Calculated properties

Ba3Mg2 (P4/mmm) by N12 (remark: doubtful: it includes the strain energy of another functional's geometry) → ΔEf 0.00 eV per atom
CdZnIn4O8 (R3m), neutral V(In) (4-fold site), calculated in a cell of 28 atoms by DFT-r2SCAN → computed width of the largest electronic gap close to EF 0.826 eV, computed E_LUMO − E_HOMO 0.000 eV
Sc5PtNi4 (P4/mmm), (110) surface, 8.9 Å film by DFT-r2SCAN → computed band-gap energy 0.00 eV
NaCrSi2O6 pyroxene by DFT-r2SCAN → maximum local spin moment 2.551 μ_B; vs observed: ordered moment 2.3 μB (for Cr)
Hg7STe6 (I-4m2), neutral Hg(Te) (site 3 of 3), calculated in a cell of 28 atoms by r2SCAN+rVV10 (remark: doubtful: the moment doesn't fit the electron count, so bands are partly filled on this k-mesh) → M_tot per cell 0.816 μ_B, maximum local spin moment 0.053 μ_B
LuPo(110) slab (Fm-3m), film thickness 13.0 Å by DFT-r2SCAN → work function Φ 3.35 eV
Hg2Zn3Se5 (Imm2) by r2SCAN+SOC → effective mass of electrons 0.06 mₑ
Ni3CuAl2 (Cmmm) by EAM (force field) (remark: doubtful: it relaxed to a cell whose proportions differ from the given one's by over 8%) → minimum optical phonon frequency ω_min at the Γ point (imaginary modes negative) 131.6 cm^-1